When orthorhombic Sc8Ru6CoRh (Cmmm, orthorhombic) (ε_[010] = +3%, uniaxial) is calculated with r²SCAN, the volume per atom is 16.5 Å3/atom.
When tetragonal Y5SiS4 (I4/m, tetragonal) is calculated with BLYP, the electronic density of states near the Fermi level (within about 0.2 eV) is 0.417 states/eV per atom.
We ran HSE06 on double perovskite Ba2CuOsO6 (-1.5% isotropic strain within the (001) plane) (remark: doubtful: the run may have ended in a false, metastable or unconverged electronic or spin state) and found that its magnetic moment per atom is 0.30 μ_B/atom.
We ran PBEsol+DMFT on CoAg2AuIn2 (P3m1) and found that its largest local d moment surviving at long times in the paramagnet is 1.551 μB, its maximum short-time (τ = 0) d-shell moment is 1.806 μB and its m*/m_band is 5.075.
We ran HSE06 on hexagonal PuRu3B2 (P6/mmm, hexagonal) and found that its volume per atom is 12.9 Å3/atom.
We ran r²SCAN on hexagonal Ba2Zn2GeSn (P-6m2, hexagonal) and found that its a-axis lattice constant is 4.560 Å, its lattice parameter c is 9.909 Å, its D_calc is 5.553 g cm⁻³, its ⟨dNN⟩ is 2.939 Å, its shortest Zn–X distance (X in the first shell) is 2.633 Å and its longest Zn–X distance (X = first-shell neighbor) is 2.633 Å.
When Ta5W3 (P4/mmm) is calculated with SevenNet-l3i5 (machine-learned potential), the volume per atom is 17.4 Å3/atom.
We ran r2SCAN-L on trigonal sodium thiochromite (P-3m1, trigonal) (cell parameters taken from NaRhS2) and found that its magnetic moment per atom is 0.75 μ_B/atom.
We ran LDA on orthorhombic dicobalt carbide (Pnnm, orthorhombic) (remark: doubtful: the average over energy may be far from the value at the Fermi level itself, and can even change the other way) and found that its electronic density of states near the Fermi level (within about 0.2 eV) is 0.943 states/eV per atom.
We ran SevenNet-0 (machine-learned potential) on La2NiSb (Pnma) and found that its ΔHf is -0.82 eV per atom.
When Li3NbS2Se2 (Cmm2) is calculated with HSE06, the volume per atom is 29.5 Å3/atom.
When rhombohedral LaZrN2 (R-3m, rhombohedral) is calculated with GGA-PBEsol (remark: without LO-TO splitting), the highest-frequency Γ mode without LO–TO splitting is 536 cm^-1.
We ran rev-vdW-DF2 on trigonal vanadium(IV) sulfide (P-3m1, trigonal) (cell parameters taken from SeS2) and found that its theoretical VBM–CBM gap is 0.00 eV.
When trigonal Hf2SnS4Se2 (P3m1, trigonal) (+1.5% isotropic strain within the (0001) plane) is calculated with r2SCANh, the theoretical minimum direct band gap is 2.262 eV and the median energy of optical excitations is 5.784 eV.
When tetragonal Cs2MnF2I4 (I4/mmm, tetragonal) is calculated with PBEsol+DMFT, the largest local d moment surviving at long times in the paramagnet is 3.474 μB and the maximum short-time (τ = 0) d-shell moment is 3.643 μB.
When tetragonal CuPTe3 (P42/mnm, tetragonal) is calculated with MACE-MPA-0 (machine-learned potential), the ΔHf is 0.04 eV per atom.
When monoclinic GeBiSbTe4 (Cm, monoclinic) (-3.6% isotropic strain within the (100) plane) is calculated with r2SCAN+rVV10, the longest Sb–X distance (X = first-shell neighbor) is 3.192 Å and the strain perpendicular to the (100) plane is 2.940 %.
We ran r2SCAN+D3(BJ) on monoclinic NbSeS (Pm, monoclinic) and found that its volume per atom is 20.5 Å3/atom.
When orthorhombic Mo3NbW2Ag2 (Pmm2, orthorhombic) (3 GPa) is calculated with MACE-MPA-0 (machine-learned potential), the volume per atom is 16.4 Å3/atom.
In the lab, unstrained Mn2B (I4/mcm) shows a volume of 9.29 Å³/atom (diffraction). We ran MACE-MPA-0 (machine-learned potential) on tetragonal dimanganese boride (I4/mcm, tetragonal) (+3% isotropic strain within the (001) plane) and found that its volume per atom is 9.2 Å3/atom.
We ran GGA-PBEsol on Cd2NiO3 (P-3m1) (spins up-up-down-down) and found that its largest on-site spin moment is 1.480 μB, its energy measured from the state obtained with initially parallel spins is 13.00 meV per Ni atom and its electronic density of states near the Fermi level (within about 0.4 eV) is 0.255 states/eV per atom.
When tetragonal CrCu2ZnN (P4/mmm, tetragonal) is calculated with LDA (remark: doubtful: it includes the strain energy of another functional's geometry), the ΔHf is -0.04 eV per atom.
We ran GGA-PBEsol on GaAlPAs (Pmm2) (-3% biaxial strain in the (001) plane, other dimensions held) and found that its theoretical minimum direct band gap is 1.354 eV.
We ran PET-MAD-S 1.6 (machine-learned potential) on tetragonal AuCu2Ag (I-4m2, tetragonal) and found that its isotropic shear modulus μ (Hill approximation) is 29.78 GPa, its Hill Young's modulus EH is 82.63 GPa, its second-order elastic constant C11 is 134.7 GPa, its second-order elastic constant C12 is 120.4 GPa, its second-order elastic constant C13 is 107.3 GPa and its second-order elastic constant C33 is 162.1 GPa.
When monoclinic Mg2SnZnO4 (P2/m, monoclinic) (16 GPa) is calculated with HSE06, the longest Zn–X distance (X = first-shell neighbor) is 2.139 Å and the volumetric strain is -9.788 %.
When orthorhombic Ta2TiMo9 (Immm, orthorhombic) is calculated with HSE06, the volume per atom is 15.8 Å3/atom.
When CoWAs2 (P63/mmc) is calculated with PET-OMat-S (machine-learned potential), the softest optical mode frequency at q = 0 (negative if unstable) is 82.38 cm^-1.
When orthorhombic Sc3Zn4Si4 (Immm, orthorhombic) (ε_[010] = -2.4%, uniaxial) is calculated with r²SCAN, the longest Zn–X distance (X = first-shell neighbor) is 2.861 Å and the mean transverse normal strain is 0.698 %.
When rhombohedral Cd3Hg2SSe4 (R3m, rhombohedral) (ε_[0001] = +1%, uniaxial) is calculated with r²SCAN, the a-axis lattice constant is 4.307 Å, the lattice parameter c is 53.41 Å, the D_calc is 6.307 g cm⁻³, the ⟨dNN⟩ is 2.635 Å, the shortest Se–X distance (X in the first shell) is 2.652 Å and the longest Se–X distance (X = first-shell neighbor) is 2.681 Å.
When rhombohedral MgAl2SnO6 (R3, rhombohedral) is calculated with GGA-PBEsol, the harmonic mean of the directional hole effective masses is 1.755 m_e.
In the lab, Ta2O5 (Amm2) shows a band gap of 4.0 eV (powder, diffuse reflectance). When B-tantalum(V) oxide is calculated with GW (G0W0 from HSE06), the theoretical minimum direct band gap is 5.294 eV.
We ran r²SCAN on double perovskite Ba2ScNbO6 (remark: doubtful: it includes the strain energy of another functional's geometry) and found that its ΔHf is -3.42 eV per atom.